crystal  space group  case  functional  remark  result  lab value
tetragonal AgTiZr  #107  ε_[100] = +2%, uniaxial  EAM (force field)  -  E_strained − E_unstrained 1.096 meV atom⁻¹; uniaxial stress (tension positive) 0.802 GPa  -
Na2TlPO4  Imm2  -  r2SCAN  -  formation enthalpy -2.06 eV/atom  -
IrN2  P21/c  +0.75% uniaxial strain along [100]  GAM  doubtful: the gap is so narrow that the bands may be crossed or inverted  computed bandgap energy 0.05 eV  -
rhombohedral ordered ScSe0.5Te0.5  #160  -  PET-OMat-S (machine-learned potential)  -  formation enthalpy -1.30 eV/atom  -
monoclinic CoFCl  #11  -  LDA  doubtful: it relaxed to a cell whose proportions differ from the given one's by over 8%  V/N 14.0 Å3/atom  -
rhombohedral BiKSeTe  #160  -  PBEsol  -  lowest optical-branch frequency at the BZ center (negative for an imaginary mode) 70.11 cm^-1; κl,avg (300 K) 1.631 W/mK; κL (⊥ c, 300 K) 1.860 W/mK; κL along the c axis at 300 K 1.173 W/mK; average lattice thermal conductivity of the isotopically pure crystal at 300 K 1.641 W/mK  -
Al2Tl2SSe3  P3m1  -  r2SCAN  without LO-TO splitting  highest Γ-point phonon frequency 392 cm^-1  -
2H-TaS2  P63/mmc  -  rSCAN  -  near-Fermi-level density of states (DOS, window half-width ≈ 0.2 eV) 0.765 states/eV per atom  -
AuSnSb  F-43m  -  r2SCAN  -  theoretical density 9.276 g/cc; average nearest-neighbor distance 2.941 Å; lattice parameter a 6.791 Å; average Au-site bond length (8 nearest neighbors) 2.941 Å  -
orthorhombic NiRhIrHf  #47  -  PBEsol  -  bulk modulus K 248 GPa  -
monoclinic Y2O3  #12  -  r2SCAN  -  V/N 13.5 Å3/atom  Y2O3 (Ia-3): volume 14.87 Å³/atom (diffraction)
hexagonal WMoSe2Te2  #187  -  rVV10  without LO-TO splitting  highest Γ-point phonon frequency 277 cm^-1  -
monoclinic InSeF  #12  -  r2SCAN+D3(BJ)  -  hole effective mass (harmonic mean over directions) 0.697 mₑ  -
orthorhombic CrHf2N3  #71  (001) plane strained biaxially by +1.5%, remaining dimensions unchanged  r2SCAN+rVV10  -  magnetic moment per atom 0.44 μB per atom  -
tetragonal Hg3Mg4O7  #139  -  PBEsol  without LO-TO splitting  highest Γ-point phonon frequency 632 cm^-1  -
tetragonal AgCu3Tl4S4  #121  -  r2SCAN+rVV10  -  theoretical density 8.143 g/cc; average nearest-neighbor distance 2.620 Å; lattice parameter a 5.591 Å; cell length c 16.23 Å; mean separation ⟨d⟩ between copper and its 4 closest neighbors 2.426 Å; mean separation ⟨d⟩ between silver and its 4 closest neighbors 2.572 Å  -
rhombohedral KGeAs  #160  -  r2SCAN50  -  computed bandgap energy 3.00 eV  -
monoclinic Cs2FrI3Cl6  #12  -  PET-MAD-S 1.6 (machine-learned potential)  -  V/N 35.7 Å3/atom  -
orthorhombic Al2InPAs2  #71  with the lattice vectors of GaAl2PAs2  vdW-DF3-opt2  -  near-Fermi-level density of states (DOS, window half-width ≈ 0.2 eV) 0.363 states/eV per atom  -
tetragonal SnMo3  #123  with the lattice vectors of Ta3Sn  r2SCAN  -  near-Fermi-level density of states (DOS, window half-width ≈ 0.2 eV) 1.023 states/eV per atom; mean Fermi speed 3.596 10⁵ m/s; unscreened plasma energy averaged over polarisation directions 4.997 eV; basal-plane Drude plasma energy ħω_p 5.078 eV; ωp ∥ c 4.832 eV; (ρλ)_avg over directions 8.588 10⁻¹⁶ Ω m²  -
tetragonal Mg2BaH6  #123  -  LAK  -  conduction-band effective mass 0.40 mₑ  -
Ti2CoPb  F-43m  -  RPA@PBEsol  doubtful: it includes the strain energy of another functional's geometry  formation enthalpy 0.10 eV/atom  -
monoclinic ScSrTe3  #12  -  PET-OMat-S (machine-learned potential)  -  bulk modulus K 28 GPa  -
K2YBiSe4  P2/m  -  r2SCAN  -  highest Gamma-point phonon wavenumber of the calculated cell 192.4 cm^-1  -